First-principles data

- WP (tungsten phosphide) (P$\bar{6}$m2, hexagonal), neutral native tungsten interstitial (W$_\text{i}$), supercell of 36 atoms: DFT (PBEsol) density of states within about 0.4 eV of the Fermi level 0.436 states/eV per atom
- Ta3AlC2 (P63/mmc): optB86b-vdW density of states within about 0.4 eV of the Fermi level 0.205 states/eV per atom
- ordered GaAs$_{0.75}$Sb$_{0.25}$ (R3m, rhombohedral), silicon dopant on an arsenic site (SiAs) (site 2 of 3), site fraction 1/12: r2SCAN meta-GGA lattice constant a 4.075 Å, lattice constant c 40.28 Å, mean distance from the doped site to its 4 nearest neighbours 2.389 Å, change in volume per atom -0.528 %
- AlCu (P-6m2): DFT (PBEsol) volume 13.3 Å³/atom [measured: AlCu (C2/m): volume = 14.03 Å³/atom (diffraction)]